Simulation summary

| compound | space group | case | method | result | experiment |
|---|---|---|---|---|---|
| cubic CaCsBr3 | - | - | DFT-r2SCAN | clamped-ion dielectric permittivity ε(∞) 2.91 | - |
| CsPd3PbSe2 | R-3m | - | DFT-r2SCAN | mean atomic volume 29.4 Å³ per atom | - |
| LiPdH2 (lithium palladium hydride) | P4/mmm | - | DFT-PBEsol | computed VBM–CBM gap 0.00 eV | - |
| GaS (gallium sulfide) | C2/m | - | DFT-r2SCAN | clamped-ion dielectric permittivity ε(∞) 6.27 | GaS (beta, hexagonal layered, P63/mmc): electronic permittivity = 6.54 (single crystal, in the basal plane, 300 K, refractive index dispersion from transmission and reflection) |
| rock-salt CdTe | Fm-3m | - | isotropic Eliashberg theory in PBEsol | Tc (isotropic Migdal–Eliashberg) 4.9 K | - |
| ZrGe2O6 | P-31m | - | r²SCAN+rVV10 | mean atomic volume 10.4 Å³ per atom | - |
| Sr2AlSbO6 | R-3 | element: Sb | PBEsol, harmonic | lowest Γ-point optical phonon frequency (PBEsol, negative if imaginary) 34 cm-1; highest Γ-point phonon frequency without LO-TO splitting (PBEsol) 785 cm-1; PBEsol frequency of the softest cell-doubling mode (negative values denote imaginary modes) 71 cm-1; PBEsol frequency of the most unstable phonon mode (negative, or 0 if no mode is unstable) 0 cm-1; maximum phonon frequency (PBEsol) 787 cm-1; average phonon frequency (PBEsol) 336 cm-1 | - |
| D019 SnFe3 | - | - | phonons alone in PBEsol, with the spins held in order, at 300 K | phonon-limited electron mean free path at 300 K 7.6 nm; resistivity due to electron-phonon scattering at 300 K 21.10 uOhm cm | - |
| MgSbSe2I | C2/m | - | r²SCAN+rVV10 | computed direct gap Eg^dir 1.60 eV | - |
| orthorhombic AgSCN | Pnnm | - | DFT-r2SCAN | clamped-ion dielectric permittivity ε(∞) 3.68; lowest Γ-point optical vibrational wavenumber 13 cm-1; highest optical phonon frequency for q → 0 including the nonanalytic term 2179 cm-1 | - |
| NaI3Br3 | P1 | - | DFT-r2SCAN | mean atomic volume 37.7 Å³ per atom | - |
| CuAg3I3Br | R3m | - | DFT-HSE06 | computed VBM–CBM gap 2.32 eV | - |